First-principles data

Crystal & Symmetry & System & Theory & Calculated E_gap [eV] & measured \\
\hline
A15 V₃Al & - & +1.5% equibiaxial strain in (001) & WC & 0.00 & unstrained V3Al (A15, Pm-3n): band gap = 0 eV (a metal, no gap) \\
ordered Cd₀.₅Zn₀.₅Se₀.₇₅Te₀.₂₅ & C2 & -0.5% equibiaxial strain in (001) & evGW0@r²SCAN & 1.85 & - \\
ε-Cu₃Sn & Pmmn & -2.4% strain applied along the [010] axis & WC & 0.00 & unstrained Cu3Sn (Cmcm): band gap = 0 eV (metallic, no gap) \\
Y₂AsBi & P4/mmm & in the Y₂AsSb lattice & DFT-HSE06 & 0.00 & - \\
Si2HCl5 & P21/c & at 1.5 GPa & HSE06+D3(BJ) & 5.89 & - \\
CrSnO₂ & P6₃/mmc & FM configuration & DFT (LDA) & 0.00 & - \\
C₁₈H₁₂ & C2/c & - & DFT-r2SCAN & 2.63 & optical gap = 3.3 eV (20 K, transmission EELS) \\
In₅N₄As & R3m & - & DFT-HSE06 & 0.00 & - \\